Simulation summary

According to r²SCAN, Ti2CoGa (space group Fm-3m) has a volume of 14.5 Å³/atom.
According to HSE, SrIn₂S₄ (space group R3̄m, no. 166) has an energy of formation of -1.10 eV/atom.
At the GGA-PBE level, Y₂Fe₃Os (space group R3̄m, no. 166) shows a largest atomic moment of 2.07 μB, a magnetisation of 0.63 T, a size of the spin polarisation at Fermi level of 5 % and a lead of parallel spins over the best other order of 40 meV per magnetic atom.
According to r²SCAN, La₄AsTe₃ (space group P6₃/mmc, no. 194) has a volume of 33.2 Å³/atom.
At the HSE level, TlLa₂Cl₇ (space group R3, no. 146) shows a calculated band gap of 5.65 eV.
At the r2SCAN+rVV10 level, Cs₂LiAlI₆ (space group Fm3̄m, no. 225) shows a net moment of 0.00 μB/atom.
At the r2SCAN+D4 level, GeF₄ (space group I4̄3m, no. 217) shows a density of 3.28 g/cm³ and an energy above competing phases of 10 meV/atom. As measured, GeF4 (I-43m) has a density of 3.148 g/cm³ (solid).
At the r2SCAN+U level, CrSi2O5 (space group Pmma) shows a volume of 14.1 Å³/atom.
According to r2SCAN+U+rVV10, K₃MnInCl₆ (space group R3̄m, no. 166) has a density of 2.42 g/cm³ and an energy above competing phases of 87 meV/atom.
At the r²SCAN level, YAcPdSe₂S (space group Cmcm, no. 63) shows a net moment of 0.00 μB/atom.
At the HSE level, KYF₄ (space group P4/mmm, no. 123) shows a calculated least direct gap of 9.30 eV.
At the r²SCAN level, LiVN (space group P4/nmm, no. 129) shows a largest atomic moment of 0.63 μB, a magnetisation of 0.00 T, a size of the spin polarisation at Fermi level of 0.0 % and a lead of parallel spins over the best other order of -24 meV per magnetic atom.
At the HSE level, NaZnP (space group P4/nmm, no. 129) shows a calculated band gap of 1.77 eV.
According to GGA-PBE, ReO₃ (space group P6/mmm, no. 191) has a bulk modulus of 183 GPa. Experimentally, ReO3 (Pm-3m) has a bulk modulus of 211 GPa (from measured elastic constants).
According to GGA-PBE, Na₅CuO₂S (space group P4/mmm, no. 123) has a net moment of 0.00 μB/atom.
At the r²SCAN level, CoZn (space group P4/mmm, no. 123) shows an energy of formation of 0.00 eV/atom.
According to HSE, AsF5 (space group P63/mmc) has a calculated band gap of 7.63 eV.
At the r2SCAN+U level, CsFeO₂ (space group Pca2₁, no. 29) shows a density of 4.92 g/cm³ and an energy above competing phases of -106 meV/atom.
According to r2SCAN+U, Fe₂O₃ (space group C2/m, no. 12) has a net moment of 0.00 μB/atom. Measurements on Fe2O3 (γ, defect spinel, Fd-3m) find a saturation moment per atom of 0.472 μB (4.2 K).
At the r²SCAN level, CaCu2S2 (space group P-3m1) shows a density of 4.50 g/cm³, an energy above competing phases of 17 meV/atom and a cohesive energy of 4.26 eV/atom.
According to PBEsol, quasi-harmonic to first order, ReRu (space group Pmma) has a mean linear thermal expansion at 300 K by PBEsol of 5.4 10⁻⁶/K, a mean linear thermal expansion from 300 to 1000 K by PBEsol of 5.8 10⁻⁶/K and a mean Grüneisen parameter at 300 K by PBEsol of 2.09.
At the r2SCAN+rVV10 level, BiCuPdO₄ (space group C2/c, no. 15) shows an energy of formation of -0.96 eV/atom.
At the HSE level, FeHPO₃ (space group Pnma, no. 62) shows a net moment of 0.00 μB/atom.
At the r²SCAN level, Ba₃Tm₄O₉ (space group R32, no. 155) shows a density of 7.83 g/cm³.